Simulation summary

| Formula | Space group | Case | Functional | Remark | Highest Γ-point phonon frequency [cm^-1] | expt. |
|---|---|---|---|---|---|---|
| CO₆Sn₂ | C222, No. 21 | - | MACE-MPA-0+D3(BJ) (machine-learned potential) | doubtful: it relaxed to a cell whose proportions differ from the given one's by over 8%; without LO-TO splitting | 962 | - |
| titanium orthosilicate (TiSiO₄) | Cmmm, No. 65 | - | SevenNet-l3i5 (machine-learned potential) | without LO-TO splitting | 794 | - |
| NbSi₄Ti | Amm2, No. 38 | - | PET-OMat-S (machine-learned potential) | without LO-TO splitting | 437 | - |
| 3R-indium monoselenide | - | -3% uniaxial strain along [0001], other dimensions held | LDA | without LO-TO splitting | 232 | unstrained InSe (γ (3R), R3m): highest zone-centre phonon 225 cm⁻¹ (single crystal, A1 nonpolar mode, Raman scattering) |
| HfN₂Ta | P6̄m2, No. 187 | +1.5% uniaxial strain along [0001] | r²SCAN | without LO-TO splitting | 638 | - |
| Ti3Sn | Fm-3m | - | GGA-PBEsol | without LO-TO splitting | 249 | - |
| As₄Cd₂GaTa | Pmm2, No. 25 | - | PET-OMat-S (machine-learned potential) | without LO-TO splitting | 247 | - |
| In2PAs | P-4m2 | +2.4% biaxial strain in the (001) plane, other dimensions held | PBE+D3 | without LO-TO splitting | 273 | - |
| GaN₆Sc₅ | C2/m, No. 12 | - | SevenNet-0+D3(BJ) (machine-learned potential) | without LO-TO splitting | 689 | - |
| Ca₃Ru₂ | P4₁32, No. 213 | - | SevenNet-l3i5 (machine-learned potential) | without LO-TO splitting | 245 | - |
| elpasolite cesium silver bismuth bromide | - | - | GGA-PBEsol | without LO-TO splitting | 175 | highest zone-centre phonon 177.3 cm⁻¹ (single crystal, multi-wavelength Raman spectroscopy) |
| FeAl | Pm-3m | - | SevenNet-l3i5 (machine-learned potential) | without LO-TO splitting | 338 | - |
| Cu2InScO4 | P-3m1 | - | MACE-MPA-0 (machine-learned potential) | without LO-TO splitting | 679 | - |
| ordered Si₀.₁₂₅Ge₀.₈₇₅ | Amm2, No. 38 | +2% uniaxial strain along [010] | GFN1-xTB (tight binding) | without LO-TO splitting | 311 | - |
| germanium monoxide (GeO) | - | nanosheet | LDA | without LO-TO splitting | 686 | - |
| Fe₂O₆SrTi | P4/mmm, No. 123 | - | CHGNet 0.3.0 (machine-learned potential) | without LO-TO splitting | 723 | - |